DFT results

* triclinic AlAs₂Ga₁₀InP₁₀ (space group P1), neutral P interstitial, 24-atom host supercell: revPBE calculated largest eigenvalue gap in the neighborhood of the Fermi level 0.412 eV, calculated HOMO-LUMO gap 0.000 eV
* AgInPt3O8 (space group R3m), neutral O vacancy (site 4 of 4), 26-atom cell: HSE06@PBE calculated largest eigenvalue gap in the neighborhood of the Fermi level 1.640 eV, calculated HOMO-LUMO gap 1.640 eV
* tetragonal strontium sulfide SrS₂ (space group I4/mcm), neutral S interstitial, 24-atom host supercell: HSE06@PBE calculated largest eigenvalue gap in the neighborhood of the Fermi level 2.386 eV, calculated HOMO-LUMO gap 2.386 eV [expt.: SrS2 (C2/c): band gap 2.47 eV (nanostructure, diffuse reflectance)]
* α-N₄Si₃, Ce incorporated on the Si sublattice (site 2 of 2), 1/12 substitution: r²SCANh calculated largest eigenvalue gap in the neighborhood of the Fermi level 3.125 eV, calculated HOMO-LUMO gap 3.125 eV [expt.: undoped N4Si3 (P31c): optical gap 5.6 eV (powder, diffuse reflectance edge)]
* Ir2Pb2O7 (space group Fd-3m): DFT-r2SCAN calculated largest eigenvalue gap in the neighborhood of the Fermi level 0.227 eV, calculated HOMO-LUMO gap 0.227 eV
* diamond (C), substitutional Si, 1/54 substitution: DFT-PBE calculated largest eigenvalue gap in the neighborhood of the Fermi level 3.776 eV, calculated HOMO-LUMO gap 3.776 eV [expt.: C (diamond, Fd-3m): band gap 5.47 eV (undoped)]
* trigonal ordered SnS₀.₈Se₁.₂ (space group P3̄m1), P incorporated on the S sublattice (site 2 of 2), with 8.33% phosphorus: PBE+D3(BJ) calculated largest eigenvalue gap in the neighborhood of the Fermi level 0.242 eV, calculated HOMO-LUMO gap 0.000 eV [expt.: undoped SnS0.8Se1.2 (alloy, P-3m1): band gap 1.53 eV (300 K, piezoreflectance)]
* hexagonal indium gallium aluminum oxide In₂GaAlO₆ (space group P6̄m2), neutral In monovacancy, 30-atom host supercell: DFT-HSE06 calculated largest eigenvalue gap in the neighborhood of the Fermi level 2.522 eV, calculated HOMO-LUMO gap 0.202 eV, total spin magnetic moment of the cell 3 μB, largest atomic spin magnetic moment 0.355 μB
* Ga2InN3 (space group P3m1), Mg substituting for In, 1 in 4: DFT-PBE calculated largest eigenvalue gap in the neighborhood of the Fermi level 0.898 eV, calculated HOMO-LUMO gap 0.000 eV
* ZrSnS3Se (space group P3m1), N substituting for Se, 1 in 4: DFT (LDA) (remark: doubtful) calculated largest eigenvalue gap in the neighborhood of the Fermi level 0.296 eV
* WSSe (space group P-6m2), neutral S-on-W antisite (next to 6 S), 24-atom cell: DFT-PBE calculated largest eigenvalue gap in the neighborhood of the Fermi level 0.281 eV, calculated HOMO-LUMO gap 0.165 eV [expt.: WSSe (P3m1): optical gap 1.89 eV (film, 1 layer, 4 K, reflectance contrast and photoluminescence)]
* wurtzite OZn (space group P6₃mc), N incorporated on the O sublattice, with 6.25% nitrogen: HSE03 calculated largest eigenvalue gap in the neighborhood of the Fermi level 1.241 eV, calculated HOMO-LUMO gap 0.643 eV, total spin magnetic moment of the cell 1 μB, largest atomic spin magnetic moment 0.458 μB [expt.: undoped OZn (adamantine, P63mc): band gap 3.3 eV (300 K)]
* orthorhombic intermetallic K₂AgBi (space group Cmcm), neutral Bi monovacancy, 32-atom host supercell: r²SCANh calculated largest eigenvalue gap in the neighborhood of the Fermi level 0.770 eV, calculated HOMO-LUMO gap 0.450 eV, total spin magnetic moment of the cell 1 μB, largest atomic spin magnetic moment 0.038 μB
* scheelite-type O₄PbW: PBE0 calculated largest eigenvalue gap in the neighborhood of the Fermi level 5.049 eV, calculated HOMO-LUMO gap 5.049 eV [expt.: optical gap 4.3 eV (exciton peak from polarized reflectivity)]
* orthorhombic BPS₄ (space group I222), neutral antisite P on the S sublattice, 36-atom simulation cell, +2.4% equibiaxial strain parallel to (001): DFT (LDA) calculated largest eigenvalue gap in the neighborhood of the Fermi level 0.872 eV, calculated HOMO-LUMO gap 0.313 eV [expt.: undoped BPS4 (alloy, Ibam): band gap 3.3 eV (UV-vis-NIR spectroscopy)]
* rhombohedral CdHgSSe (space group R3m), neutral antisite Hg on the Se sublattice, -3% biaxial epitaxial strain on (0001) (ordered-phase indexing), 28-atom simulation cell: DFT-HSE06 calculated largest eigenvalue gap in the neighborhood of the Fermi level 0.875 eV, calculated HOMO-LUMO gap 0.360 eV
* trigonal ordered Ga₀.₅Al₀.₅N (space group P3m1), neutral O interstitial, 48-atom host supercell: PBEsol+D3 calculated largest eigenvalue gap in the neighborhood of the Fermi level 2.676 eV, calculated HOMO-LUMO gap 2.676 eV
* tetragonal barium strontium titanium oxide BaSrTi₂O₆ (space group I4mm), neutral Ti monovacancy, 30-atom host supercell: PBE0 calculated largest eigenvalue gap in the neighborhood of the Fermi level 2.711 eV, calculated HOMO-LUMO gap 0.000 eV [expt.: Ba0.5Sr0.5TiO3 (alloy, Pm-3m): optical gap 3.96 eV (film)]
* Ga3P2As (space group Imm2), neutral Ga vacancy (next to 1 As and 3 P), 30-atom cell: DFT-PBEsol calculated largest eigenvalue gap in the neighborhood of the Fermi level 1.220 eV, calculated HOMO-LUMO gap 0.000 eV
* Cs2Se (space group Pnma), neutral Cs vacancy (4-fold site), 24-atom cell: DFT-PBEsol (remark: doubtful: the moment doesn't fit the electron count, so bands are partly filled on this k-mesh) calculated largest eigenvalue gap in the neighborhood of the Fermi level 1.892 eV, calculated HOMO-LUMO gap 0.000 eV
* CsRbNaScF6 (space group F-43m), Sr substituting for Cs, 1 in 4: DFT (LDA) calculated largest eigenvalue gap in the neighborhood of the Fermi level 6.713 eV, calculated HOMO-LUMO gap 0.000 eV
* trigonal Ge₃N₄ (space group P31c): DFT (LDA) calculated largest eigenvalue gap in the neighborhood of the Fermi level 2.249 eV, calculated HOMO-LUMO gap 2.249 eV
* trigonal Bi₂GeSb₂Te₇ (space group P3m1), P incorporated on the Te sublattice (site 6 of 7), with 4.76% phosphorus: rev-vdW-DF2 calculated largest eigenvalue gap in the neighborhood of the Fermi level 0.276 eV, calculated HOMO-LUMO gap 0.000 eV
* Sn2GeSiO8 (space group I-4), neutral Ge-on-Sn antisite (4-fold site), 24-atom cell: HSE06@PBE calculated largest eigenvalue gap in the neighborhood of the Fermi level 2.977 eV, calculated HOMO-LUMO gap 2.977 eV
* rhombohedral AsF₆Li (space group R3̄): DFT-PBE calculated largest eigenvalue gap in the neighborhood of the Fermi level 5.130 eV, calculated HOMO-LUMO gap 5.130 eV
* triclinic Al₂As₃In₄Sb₃ (space group P1), neutral antisite Sb on the In sublattice (site 4 of 4), 24-atom host supercell: DFT-r2SCAN calculated largest eigenvalue gap in the neighborhood of the Fermi level 0.208 eV, calculated HOMO-LUMO gap 0.000 eV
* Mg2H2O3 (space group P-3m1), neutral H vacancy, 28-atom cell: rev-vdW-DF2 calculated largest eigenvalue gap in the neighborhood of the Fermi level 3.932 eV, calculated HOMO-LUMO gap 0.000 eV
* rhombohedral zinc nickel oxide ZnNi₃O₄ (space group R3̄m), neutral Zn monovacancy, 32-atom host supercell: DFT-HSE06 calculated largest eigenvalue gap in the neighborhood of the Fermi level 3.316 eV, calculated HOMO-LUMO gap 0.000 eV, total spin magnetic moment of the cell 2 μB, largest atomic spin magnetic moment 1.680 μB
* monoclinic GaInO₈Sc₂Zn₂ (space group Cm), neutral Sc monovacancy (site 2 of 2), 28-atom host supercell: HSE06+D3(BJ)-ATM calculated largest eigenvalue gap in the neighborhood of the Fermi level 2.207 eV, calculated HOMO-LUMO gap 0.421 eV, total spin magnetic moment of the cell 3 μB, largest atomic spin magnetic moment 0.455 μB
* cubic Cs₂F₆Si (space group Fm3̄m), neutral Cu interstitial, 36-atom host supercell: HSE06+D3(BJ) (remark: doubtful) calculated largest eigenvalue gap in the neighborhood of the Fermi level 1.926 eV
* rhombohedral Cl₄Cs₆O (space group R3̄c): DFT-PBEsol calculated largest eigenvalue gap in the neighborhood of the Fermi level 2.262 eV, calculated HOMO-LUMO gap 2.262 eV
* rhombohedral ordered AlP₀.₂As₀.₈ (space group R3m): DFT-HSE06 calculated largest eigenvalue gap in the neighborhood of the Fermi level 2.078 eV, calculated HOMO-LUMO gap 2.078 eV